Computed values

Crystal  Space group  System  expt.  Method  Remark  Result
SrCaCd₄P₄  C2/m  -  -  optB88-vdW  -  calculated width of the largest electronic gap close to EF 0.706 eV; calculated occupied-unoccupied gap 0.706 eV
Ru₂Pt₂NiAl₅  P4mm  (110)-oriented surface, 4.4 Å film  -  GGA-PBEsol  doubtful: it includes the strain energy of another functional's geometry  surface formation energy 2.12 J m⁻²
NbMoS₂Se₂  P-6m2  Sb_Nb, 1 in 4  -  PBE+D3(BJ)  -  substitution energy E_sub 4.32 eV
Al₄Se₃S  P3m1  Sn_Al (site 2 of 4), 1 in 16  -  PBE+D3  doubtful  total spin magnetic moment of the cell 0.111 μ_B; maximum local spin moment 0.004 μ_B
FeB-type HfSi  -  neutral Bᵢ, 32-atom cell, Si-rich  -  GGA-PBE  -  formation energy 1.78 eV
InGaS₂  R3m  freestanding sheet, 2 layers  -  PET-OMAD-S+D3(BJ) (machine-learned potential)  -  cleaving energy 0.48 J m⁻²
FeB-type MnB  -  (001)-oriented surface, 8.2 Å film  -  LDA  doubtful: it includes the strain energy of another functional's geometry  surface formation energy 4.07 J m⁻²
alpha-NaS  P-62m  -  NaS (R-3m): volume 26.23 Å³/atom (diffraction)  GGA-PBE  -  mean atomic volume 23.3 Å3/atom
IrAl₃  C2/m  (010)-oriented surface, 4.4 Å film  -  GGA-PBEsol  -  ⟨dNN⟩ 2.603 Å; distance between the top and bottom atomic planes of the slab 3.030 Å; minimum nearest-neighbour distance 2.566 Å
SnGeSb₂Te₅  Cm  (010)-oriented surface, 6.2 Å film  -  GGA-PBE  -  electron affinity χ 3.79 eV
CsCl-type TiRu  -  -  volume 14.42 Å³/atom (diffraction)  PET-OMat-S (machine-learned potential)  -  mean atomic volume 14.6 Å3/atom
body-centered cubic V  -  (110)-oriented surface, 6.4 Å film  -  WC  -  DOS within ~0.2 eV of EF 1.692 states/eV per atom
NdY  R-3m  (11-20)-oriented surface, 3.6 Å film  -  GGA-PBE  not the ground state  total magnetic moment per atom 2.39 Bohr magnetons per atom
Ag2CO3  P21/m  neutral Ag interstitial, 36-atom cell, from the pure elements  -  GGA-PBE  doubtful: it includes the strain energy of another functional's geometry  formation energy 3.12 eV
BiSbTe3  C2/m  sheet, 2 layers  -  LDA  -  E_vac − E_VBM 5.06 eV
MgGeSn₂O₆  R3  -  -  MACE-MPA-0 (machine-learned potential)  -  mean atomic volume 12.7 Å3/atom